Computed values

crystal  space group  case  theory  remark  result  observed
Ga3In5Te2Se6  No. 1  point defect Bi_Se (site 3 of 6), substitution level 1/12  rVV10  -  substitution energy 1.75 eV  -
MoGaO4F (100)  No. 129  10.2 Å slab  GGA-PBEsol  -  average nearest-neighbour interatomic distance 1.804 Å; separation of the film's two opposite outermost atomic planes 9.533 Å; shortest interatomic distance d_min 1.685 Å  -
In2Cu2Hf2Se5S  Pm  -  GGA-PBEsol  -  ΔE_f -0.82 eV/atom  -
LaPtGe3 (lanthanum platinum germanide)  No. 10  (100)-oriented surface, 12.7 Å slab  r²SCAN  -  E_vac − E_F 4.14 eV  -
Pt-Au compound PtAu3  No. 47  (110)-oriented surface, 9.3 Å slab  r²SCAN  -  E_vac − E_F 5.41 eV  -
HfV2H4 (hafnium vanadium hydride)  No. 88  -  r²SCAN  -  lattice parameter a 5.393 Å; c 7.795 Å  -
CdZn3STe3  Pmm2  neutral S-on-Te antisite (next to 1 Cd and 3 Zn), 32-atom cell  GGA-PBEsol  -  calculated widest band gap in the vicinity of the Fermi level 0.525 eV; calculated gap between the highest occupied and lowest unoccupied levels 0.525 eV  -
Mg-Co-Sn compound MgCo4Sn6  No. 121  (001)-oriented surface, 9.3 Å slab  r²SCAN  -  calculated electronic band gap 0.00 eV  -
Sr-Zn-Al compound SrZn2Al5  No. 71  (010)-oriented surface, 18.3 Å slab  r²SCAN  -  average nearest-neighbour interatomic distance 2.636 Å; separation of the film's two opposite outermost atomic planes 17.24 Å; shortest interatomic distance d_min 2.503 Å  -
BaSrCuGe (barium strontium copper germanide)  No. 160  (11-20)-oriented surface, 6.5 Å slab  r²SCAN  -  E_vac − E_F 2.61 eV  -
La4In2O (lanthanum indium oxide)  No. 139  -  HSE03  -  calculated electronic band gap 0.00 eV  -
Sn3PtS8 (tin platinum sulfide)  No. 166  point defect Sn_S^0 (next to 1 Pt and 2 Sn), 24-atom supercell  HSE06+D3(BJ)  -  calculated widest band gap in the vicinity of the Fermi level 0.333 eV; calculated gap between the highest occupied and lowest unoccupied levels 0.333 eV  -
CsKSc2Te4 (cesium potassium scandium telluride)  No. 12  -  r²SCAN  -  mean bond length at the Cs site for 6-fold coordination 3.683 Å; mean bond length at the K site for 6-fold coordination 3.625 Å  -
K2NiBr5 (potassium nickel bromide)  No. 107  -  PBEsol+U  -  maximum atom-resolved spin moment 1.210 Bohr magnetons  -
Ni  Fm-3m  Sn substituting for Ni, 1 in 27  HSE  doubtful: the cells may be in different spin or electronic states, so their differences needn't come from the stated change  substitution energy -2.86 eV  -
ordered Cd0.8Hg0.2Te (010)  No. 8  9.2 Å slab  HSE  -  calculated direct band gap 1.951 eV  bulk Cd0.8Hg0.2Te (alloy, F-43m): band gap = 1.05 eV (300 K, optical transmission)